| crystal | space group | system | experiment | method | volume [Å³ per atom] |
|---|---|---|---|---|---|
| phi-AgIn2 | I4/mcm | +0.5% uniaxial strain along [110] | unstrained AgIn2 (I4/mcm): volume 22.17 Å³/atom (diffraction) | r²SCAN | 22 |
| TiSb4 | #72 | - | - | BEEF-vdW | 26 |
| LaMg5Ga2 | #71 | - | - | PBEsol | 23 |
| MoWCoNi2Si4 | #5 | C2 ordered phase, 0% dissimilar pairs | - | PBEsol | 14 |
| KNaTl2Cl8 | #82 | -1% [100] uniaxial strain | - | MACE-MPA-0 (machine-learned potential) | 31 |
| Sc4BiSe3 | #47 | +1.2% [010] uniaxial strain | - | HSE06 | 22 |
| Pd2Se3 | #166 | - | - | vdW-DF-cx | 19 |
| Sn2Te3 | #1 | biaxially strained by +1% in the (001) plane | - | r²SCAN | 35 |